DFT results

rhombohedral MgScAu4Al2 (#166), neutral V_Au (next to 4 Al, 6 Au, 1 Mg and 3 Sc), supercell size: 32 atoms
functional: MN12-L
electronic density of states near the Fermi level (within about 0.4 eV): 0.368 states/eV per atom

La3CoAl3Si2 (P-62m), (10-10) surface, 18.4 Å film
functional: r2SCAN+rVV10
workfunction: 2.73 eV

orthorhombic ZnGa2SnN4 (#25)
functional: r2SCAN
lattice parameter a: 3.281 angstrom
b lattice parameter: 6.549 angstrom
c-axis length: 4.634 angstrom

rhombohedral La4AuAg2Ga (#166), (10-10) surface plane, 6.1 Å thin film
functional: PBEsol
electronic density of states near the Fermi level (within about 0.2 eV): 0.853 states/eV per atom

tetragonal MgSc4Zr (#123), (1 0 1) surface plane, 12.4 Å thin film
functional: HSE06
computed energy gap: 0.00 eV

tetragonal PdZn8 (#139)
functional: BEEF-vdW
computed energy gap: 0.00 eV

tetragonal ordered Pd4Se0.5S0.5 (#81)
functional: r2SCAN
electronic density of states near the Fermi level (within about 0.4 eV): 0.567 states/eV per atom
alloy formation enthalpy from the P-421c parent compounds Pd4Se and Pd4S: 0.652 meV per atom

tetragonal Y2CoZn (#123), neutral V_Zn, supercell size: 32 atoms
functional: r2SCAN
electronic density of states near the Fermi level (within about 0.4 eV): 0.622 states/eV per atom
spin polarisation near the Fermi level: 5.38 %
M_tot per cell: 6.406 μB
maximum spin magnetic moment on a single atom: 1.552 μB

Co6BSi2 (P-62m)
functional: r2SCAN+rVV10
electronic density of states near the Fermi level (within about 0.4 eV): 0.731 states/eV per atom
spin polarisation near the Fermi level: -62.40 %
maximum spin magnetic moment on a single atom: 1.300 μB

KRhO2 (R-3m), Pt substituting for Rh, 1 in 7
functional: PBEsol
remark: doubtful: two programs disagree under PBEsol
energy of substitution: 1.81 eV

tetragonal Y2GaSi2 (#127), Sn_Ga, 1/6 substitution
functional: r2SCAN
electronic density of states near the Fermi level (within about 0.4 eV): 0.353 states/eV per atom

cubic dimagnesium silicide, W_Mg, 1/32 substitution
functional: r2SCAN
remark: doubtful: the moment doesn't fit the electron count, so bands are partly filled on this k-mesh
computed energy of the lowest unoccupied state relative to the highest occupied state: 0.000 eV

monoclinic ZnCd3Hg2O6 (#8)
functional: BEEF-vdW
remark: doubtful: the cell and its end members may not have kept one structure
alloy formation enthalpy from the R-3m parent compounds Cd2HgO3 and Zn2HgO3: 17.81 meV per atom

tetragonal Sc4AsS3 (#139), neutral V_S (site 1 of 2), supercell size: 32 atoms
functional: HSE06
electronic density of states near the Fermi level (within about 0.4 eV): 0.410 states/eV per atom

tetragonal KLiCrO4 (#82), (1 0 0) surface plane, 13.8 Å thin film
functional: HSE06
E_vac − E_VBM: 7.69 eV

orthorhombic In3P2As (#25), neutral In_As, 24-atom supercell, referenced to the pure elements
functional: PBEsol
remark: doubtful
E_form: 2.14 eV

lanthanum(III) bromide (LaBr3), slab model of the (0001) surface, ca. 11 Å thick, outermost bromine exchanged for iodine
functional: PBEsol
E_vac − E_VBM: 6.09 eV

chalcopyrite silver aluminum disulfide
functional: vdW-DF-C09
computed widest DOS gap near the Fermi level EF: 2.117 eV
computed energy of the lowest unoccupied state relative to the highest occupied state: 2.117 eV
experimental value: band gap 3.13 eV (single crystal, room-temperature gap)

MgO (Fm-3m), Co substituting for Mg, 1 in 27
functional: PBEsol
remark: doubtful: the run may have ended in a false, metastable or unconverged electronic or spin state
energy of substitution: 4.70 eV

trigonal WMoPtAl9 (#149), neutral V_Al (site 2 of 4), 36-atom supercell, referenced to the pure elements
functional: SevenNet-l3i5 (machine-learned potential)
E_form: 1.36 eV

rhombohedral Zn7SeTe6 (#160)
functional: PBEsol
lattice parameter a: 4.250 angstrom
c-axis length: 72.76 angstrom

tetragonal IrGaAl4 (#141), (0 1 0) surface plane, 10.5 Å thin film
functional: HSE06
electronic density of states near the Fermi level (within about 0.2 eV): 0.329 states/eV per atom

monoclinic SnSi2Ge3 (#4)
functional: r2SCAN
lattice parameter a: 4.030 angstrom
b lattice parameter: 6.651 angstrom
c-axis length: 10.73 angstrom

monoclinic FeCr2Se4 (#12), (1 1 0) surface plane, 10.2 Å thin film
functional: HSE06
magnetization M: 1.43 μ_B/atom

Ti5RuFe4 (P4/mmm), Hf substituting for Ti (site 1 of 3), 1 in 20
functional: MS-B86bl
remark: doubtful: it includes the strain energy of another functional's geometry
energy of substitution: 0.33 eV

RuPdGa2 (P4/mmm)
functional: mBEEF
computed energy gap: 0.00 eV

monoclinic bismuth tribromide (BiBr3) (#14)
functional: SevenNet-0+D3(BJ) (machine-learned potential)
average volume per atom: 34.7 Å³/atom
experimental value: BiBr3 (C2/m): volume 36.37 Å³/atom (diffraction)

tetragonal ordered Sc0.5In0.25Al0.25N (#99), (1 1 0) surface plane, 11.1 Å thin film
functional: HSE06
E_vac − E_VBM: 4.41 eV

TiRh6Al5 (Cmmm), neutral Al vacancy (site 1 of 3), 36-atom cell
functional: rev-vdW-DF2
electronic density of states near the Fermi level (within about 0.4 eV): 0.328 states/eV per atom

orthorhombic Nb2TiVO8 (#44), (1 0 0) surface plane, 10.0 Å thin film
functional: r2SCAN
remark: doubtful: a label or description may not fit the structure that was computed
maximum spin magnetic moment on a single atom: 1.958 μB

orthorhombic Ti2NbMo3 (#38), (0 1 0) surface plane, 4.4 Å thin film
functional: LDA
remark: doubtful
electronic density of states near the Fermi level (within about 0.2 eV): 1.393 states/eV per atom

orthorhombic SrMg2Au (#63), (1 1 0) surface plane, 16.4 Å thin film
functional: HSE06
remark: doubtful: it includes the strain energy of another functional's geometry
γ_surf: 0.78 J/m^2